DFT results

r2SCAN meta-GGA run on Fe3ZnN [R-3m] (remark: the magnetic order is undecided) finished: maximum local magnetic moment = 2.38 μB, J_s = 0.00 T, abs((N_↑ − N_↓)/(N_↑ + N_↓)) at E_F = 0.0 %, E(lowest non-FM order) − E(FM) = -3 meV per magnetic atom; vs lab value: Fe3ZnN (Pm-3m): saturation moment per atom 0.9576 μB (5 K, magnetometry)
DFT (PBEsol) run on Zr2NiAs2 [P-6m2] finished: density ρ = 7.39 g cm⁻³, N(E_F) = 0.71 per eV per atom
r2SCAN+rVV10 run on KICl [I4/mmm] finished: density ρ = 3.10 g cm⁻³, atomization energy per atom = 2.72 eV atom⁻¹
r2SCAN+rVV10, averaged at 300 K run on chromium sulfide chloride (CrSCl) [Pmmn] finished: avg. m_h* = 0.92 mₑ
r2SCAN+rVV10, averaged at 300 K run on hafnium tin sulfide HfSn2S6 [P-3m1] finished: avg. m_h* = 1.15 mₑ
HSE06 hybrid DFT run on lanthanum aluminum rhodium oxide La2AlRhO6 [R-3] finished: computed band gap = 3.51 eV
HSE06 hybrid DFT run on AgRhC2O6 [R-3] finished: computed band gap = 3.51 eV
r2SCAN meta-GGA run on LaAgOTe [P4/nmm] finished: ΔH_f = -2.11 eV atom⁻¹
r2SCAN, of the electrons alone, at long wavelengths run on rubidium thallium fluoride Rb3TlF6 [P21/c] finished: refraction index = 1.458, birefringence Δn = 0.007
perturbation theory for the dielectric response (r2SCAN) run on FrGeCl3 [R3m] finished: high-frequency dielectric constant ε_∞ used in the polaron model = 3.84
r2SCAN+D4 run on GeSF2 [I-4m2] finished: density ρ = 3.42 g cm⁻³, decomposition energy ΔE_d (compound minus competing phases) = 65 meV per atom
linear response in PBEsol run on LuTl3 [Pm-3m] finished: electron-phonon coupling constant = 0.63
r2SCAN+rVV10 run on palladium(II) bromide (PdBr2) [Pnnm] finished: computed smallest direct gap = 1.12 eV
r2SCAN meta-GGA run on NaZnP [P63/mmc] finished: average electron effective mass = 0.33 mₑ
r2SCAN meta-GGA run on BiPO4 [P21/m] finished: density ρ = 6.19 g cm⁻³, decomposition energy ΔE_d (compound minus competing phases) = -90 meV per atom, atomization energy per atom = 4.93 eV atom⁻¹; vs lab value: density 6.323 g/cm³
r2SCAN's bands with HSE06's correction to the gap (with spin-orbit coupling) run on lithium mercury tin telluride Li2HgSnTe4 [I-4], temperature: 300, doping: 20 finished: computed band gap (+) or band overlap (−) with spin–orbit coupling = 1.49 eV